Computed values

| formula | symmetry | system | method | remark | volume per atom [Å³ per atom] | lab value |
|---|---|---|---|---|---|---|
| Pd₃Au₂Sn₃ | R-3m, No. 166 | - | GGA-PBEsol | - | 18 | - |
| Zr3TiC2In2 | P3m1 | - | PET-MAD-S 1.6 (machine-learned potential) | - | 18 | - |
| CaGa2 | P6/mmm | - | r²SCAN | doubtful: it relaxed to a cell whose proportions differ from the given one's by over 8% | 23 | - |
| Lu₆Se₅ | C2/m, No. 12 | +1.6% (001) biaxial strain | r²SCAN | - | 24 | - |
| Sc3Sn | Pm-3m | - | LDA | - | 21 | - |
| GeSi₂O₆ | C222, No. 21 | -0.8% (001) biaxial strain | GGA-PBEsol | - | 15 | - |
| Ag₂CdGeSeTe₃ | Cm, No. 8 | ordered Cm structure with 50% unlike-atom pairs | r²SCAN | - | 31 | - |
| Ti2P2O9 | P21/c | -1.6% uniaxial strain along [010] | r²SCAN | - | 15 | unstrained Ti2P2O9 (P-1): volume = 14.88 Å³/atom (diffraction) |